Computed values

Formula & Symmetry & Case & measured & Theory & Remark & VBM depth below vacuum [eV] \\
\hline
ordered Hf₀.₅Zr₀.₅SSe & Cm & sheet, 2-layer slab & - & r2SCAN+D3(BJ) & doubtful & 6.2 \\
HgTe & F4̄3m & (110)-oriented surface, film thickness 6.9 Å & HgTe (F-43m): ionisation energy = 5.5 eV (photoelectric threshold) & DFT (r2SCAN) & - & 5.1 \\
AuI & P4₂/ncm & sheet, 2-layer slab & - & rVV10 & - & 4.9 \\
ordered AlP₀.₅As₀.₂₅Sb₀.₂₅ & R3m & (112̄0)-oriented surface, film thickness 8.1 Å & - & revPBE & - & 4.9 \\
GaP & - & (11-20) film, approximately 8 Å thick & - & HSE06@PBE & - & 6.0 \\
AlSb & - & (110)-oriented surface, film thickness 8.7 Å & ionisation energy = 5.22 eV ((110) face) & vdW-DF-C09 & - & 4.8 \\
GeSi₂N₄ & P2₁/m & (010)-oriented surface, film thickness 7.4 Å & - & HSE06@PBE & - & 6.7 \\
InP & - & (110)-oriented surface, film thickness 10.4 Å & ionisation energy = 5.69 eV ((110) face, photothreshold) & PBE0@PBE & - & 5.9 \\
HfS3 & P21/m & sheet, 2 layers & - & DFT (r2SCAN) & - & 6.2 \\
ordered Sn₀.₅Ge₀.₅Se & - & sheet & - & DFT (PBEsol) & doubtful & 4.6 \\
VTaO₅ & P2₁/m & (010)-oriented surface, film thickness 3.7 Å & - & DFT (PBEsol) & - & 6.9 \\
SnGe₂SeTe₂ & P3m1 & (112̄0)-oriented surface, film thickness 8.3 Å & - & DFT (PBE) & - & 4.6 \\
ordered Hf₀.₅Zr₀.₅O₂ & Pmmn & (010)-oriented surface, film thickness 7.1 Å & - & LAK & - & 6.2 \\
In2Ga2AlP5 & R3m & (11-20) surface, 4.0 Å film & - & DFT (PBE) & - & 5.6 \\
ZnBeO₂ & I4̄2d & (110)-oriented surface, film thickness 6.1 Å & - & DFT (PBE) & - & 6.2 \\
Al₂S₃ & R3̄c & (0001)-oriented surface, film thickness 10.9 Å & - & PBE0@PBE & - & 8.0 \\
fluorite CdF₂ & - & (111)-oriented surface, film thickness 9.5 Å & CdF2 (Fm-3m): ionisation energy = 11.7 eV (photoemission threshold, UPS) & DFT (r2SCAN) & - & 8.6 \\
ordered Sb₂S₁.₅Se₀.₅Te & - & sheet & - & PBEsol+D3 & doubtful & 5.1 \\
ordered Sc₀.₂₅Al₀.₇₅N & Cm & (010)-oriented surface, film thickness 4.8 Å & - & optB88-vdW & - & 4.9 \\
delafossite GaCuO₂ & R3̄m & (112̄0)-oriented surface, film thickness 5.9 Å & - & DFT (PBEsol) & - & 4.9 \\
MgZnSSe & P3m1 & (11-20) surface, 4.0 Å film & - & RPBE+D3 & - & 6.3 \\
ordered In₀.₂₅Ga₀.₂₅Al₀.₅P & Cm & (010)-oriented surface, film thickness 3.9 Å & - & DFT (PBEsol) & - & 5.8 \\
rhombohedral BiAlO3 & R3c & (11-20) surface, 8.1 Å film & - & HSE06@PBE & - & 6.2 \\
Sn2SSe & Pmc21 & sheet, 3 layers & - & HSE06@PBE & doubtful & 4.6 \\
GeSb₂SeTe₃ & R3m & sheet, 1 ML & - & rev-vdW-DF2 & doubtful & 5.3 \\
h-GaTe & - & sheet, 1 ML & GaTe (C2/m): ionisation energy = 4.95 eV & PBE+D3(BJ) & - & 5.3 \\
C & Ia-3 & (001) surface, 8.9 Å film, hydrogen-capped & - & HSE06@PBE & - & 4.0 \\
CsI & - & (110) film, approximately 10 Å thick & - & DFT (r2SCAN) & - & 5.1 \\
GeO₂ & - & (101) film, t ≈ 7 Å, outermost O atoms replaced with S & - & DFT (PBE) & - & 6.2 \\
ordered GaTe₀.₁₂₅Se₀.₃₇₅S₀.₅ & - & sheet & - & DFT (r2SCAN) & doubtful & 5.9 \\
SnNa₄S₄ & P4̄2₁c & (001)-oriented surface, film thickness 7.0 Å & - & DFT (PBE) & - & 5.9 \\
orthorhombic NaO₄Cl & Cmcm & (001)-oriented surface, film thickness 10.7 Å & - & DFT (PBEsol) & - & 7.6 \\